Calculated properties

Crystal  Space group  Case  Theory  Remark  Theoretical direct band gap [eV]  measured
rock-salt ZnO  Fm-3m  (001) surface, 10.7 Å film  DFT-PBE  -  2.273  bulk ZnO (P63mc): band gap = 3.2 eV (bulk)
clinopyroxene MgGeO3  C2/c  (001) surface, 7.6 Å film  PBE0@PBE  -  4.472  bulk MgGeO3 (Pbca): optical gap = 5.68 eV (polycrystal, 295 K, diffuse reflectance)
monoclinic AlIn4P3As2 (010)  Cm  thickness t = 6.2 Å  HSE06@PBE  -  1.288  -
rhombohedral SnPbSSe (11-20)  R3m  thickness t = 8.5 Å  DFT-PBE  -  1.178  -
hexagonal SnSiC2 (10-10)  P63mc  thickness t = 5.8 Å  HSE06@PBE  -  1.084  -
rhombohedral Zn2NCl  R3m  -  DFT-HSE06  -  1.153  Zn2NCl (Pna21): band gap = 3.21 eV
trigonal ZnMgSSe  P3m1  -  SCAN  -  2.385  -
rhombohedral Al4GaSb5  R3m  -  DFT (LDA)  -  0.470  Al0.8Ga0.2Sb (alloy, F-43m): band gap = 1.49 eV (300 K, cast ingot, p-type 8.6e17 to 2.8e18 cm-3, optical)
PbBr2  Cmce  -  DFT-HSE06  doubtful: a label or description may not fit the structure that was computed  3.447  PbBr2 (Pnma): optical gap = 3.97 eV (8 K, polarized reflectance)
trigonal Ga3PAsSb (11-20)  P3m1  thickness t = 8.1 Å  DFT-r2SCAN  -  1.523  -
beta-Si3N4  P63/m  (0001) surface, 7.3 Å film  HSEsol  -  3.230  bulk Si3N4 (γ, spinel, Fd-3m): band gap = 5.05 eV (direct)
orthorhombic Al3B2P5  Imm2  -  DFT-PBEsol  -  0.456  -
trigonal ScLaTe3  P3m1  two-dimensional (2D) nanosheet, 2 layers thick  DFT-HSE06  doubtful: the gap is so narrow that the bands may be crossed or inverted  0.525  -
2H-SiC (10-10)  P63mc  10.7 Å thick hydrogen-passivated film  HSE06@PBE  -  4.035  bulk SiC (cubic, F-43m): smallest direct gap = 6.0 eV (300 K)
Ru2Sb2TeS  P21  -  DFT-HSE06  -  1.403  -
trigonal BiI3  P-31m  -  DFT (LDA)  -  2.012  BiI3 (R-3): smallest direct gap = 1.96 eV (single crystal, spectroscopic ellipsometry)
tetragonal ScLiO2 (001)  P41212  thickness t = 8.2 Å  rSCAN  -  3.886  -
rhombohedral BiSbSeTe2  R3m  two-dimensional (2D) nanosheet, 3 layers thick  DFT-HSE06  -  0.517  -
monoclinic MoWO6  Pm  two-dimensional (2D) nanosheet, 1-layer slab  PBE0@PBE  -  4.384  -
orthorhombic ZnMg2O3 (001)  Immm  thickness t = 9.1 Å  DFT-HSE06  -  2.756  -
rock salt GaN (001)  Fm-3m  thickness t = 12.7 Å  LDA (VWN)  doubtful: the gap is so narrow that the bands may be crossed or inverted  1.522  bulk GaN (2H, P63mc): band gap = 3.44 eV (direct)
InAl2P2As  Imm2  -  DFT-PBEsol  -  1.134  -
monoclinic TaAlO4  P2/c  -  HSE06@PBE  -  5.758  -
NaZnSb  -  (100) film, about 9 Å thick  DFT (LDA)  doubtful: the gap is so narrow that the bands may be crossed or inverted  0.142  -
TeO2  P43212  (001) surface, 7.4 Å film  DFT-PBEsol  -  3.434  bulk TeO2 (alpha-TeO2 (paratellurite), P41212): smallest direct gap = 3.79 eV (powder, diffuse reflectance spectroscopy)
rhombohedral InAl3AsSb3 (11-20)  R3m  thickness t = 13.0 Å  HSEsol  -  0.777  -
monoclinic Hf2SSe3  C2/m  two-dimensional (2D) nanosheet, 1-layer slab  HSE06@PBE  -  1.492  bulk Hf2SSe3 (alloy, P-3m1): band gap = 1.35 eV (300 K, optical absorption edge)
Na2LiGaAs2  Cmce  -  PBE+D3(BJ)  -  0.650  -
rhombohedral SiSn (11-20)  R-3m  4.2 Å thick hydrogen-passivated film  PW91  -  1.872  -
orthorhombic BaBr2 (001)  Pnma  thickness t = 9.9 Å  PBE0@PBE  -  6.485  -
B1 PbSe (110)  -  thickness t = 13.1 Å  DFT (LDA)  -  0.688  bulk PbSe (rocksalt, Fm-3m): smallest direct gap = 0.29 eV (300 K, direct)
monoclinic VTaO5  P21/m  -  DFT-HSE06  -  3.186  -